First-principles data

CdSbS2Cl (C2/m) | HSE06 | calculated band gap: 2.3 eV
LuAsSb (P4/nmm) | PBEsol | density: 8.910 g/cm³ | mean distance to the nearest neighbour: 2.824 Å | lattice constant a: 4.128 Å | lattice constant c: 8.131 Å | mean distance from the Lu site to its 9 nearest neighbours: 3.074 Å
WSbBi (I4/mmm) | HSE06 | density of states within about 0.2 eV of the Fermi level: 0.343 states/eV per atom
Ir4CuPd3 intermetallic (Fmm2) | PET-OMat-S (machine-learned potential) | volume: 14 Å³/atom
NiAu2InBi intermetallic (P3m1) | r2SCAN+rVV10 | density of states within about 0.2 eV of the Fermi level: 0.496 states/eV per atom
Cu6Pb intermetallic (R-3m) | PBEsol | density of states within about 0.2 eV of the Fermi level: 0.300 states/eV per atom | elastic constant C11: 205.9 GPa | elastic constant C12: 99.52 GPa | elastic constant C13: 80.07 GPa | elastic constant C33: 104.2 GPa | elastic constant C44: 29.28 GPa
Ta2Ir5Co (Amm2) | PET-OMat-S (machine-learned potential) | bulk modulus: 298 GPa
Sn2Pb2SSe3 (P3m1), external pressure of 4.5 GPa | HSE06 | calculated smallest direct gap: 0.837 eV
GaAl4N2P3 (I-4m2), under uniaxial strain of +1% in the [001] direction | PET-OMAD-S (machine-learned potential) | energy relative to the unstrained cell: 0.346 meV/atom | uniaxial stress, positive in tension: 0.734 GPa
Na2CN2 (C2/m), biaxially strained by +1% in the (001) plane | HSE06 | longest distance from N to its first shell of neighbours: 1.232 Å | strain normal to the (001) plane: -0.704 %
Sb2O3 (R-3c) | r2SCAN-L | volume: 16 Å³/atom; vs measured: Sb2O3 (Fd-3m): volume 17.34 Å³/atom (diffraction)
FeCoNi4 intermetallic (Pmmm) | PBEsol | density of states within about 0.2 eV of the Fermi level: 0.921 states/eV per atom | spin polarisation near the Fermi level: -63.37 % | largest spin moment on one atom: 2.600 μB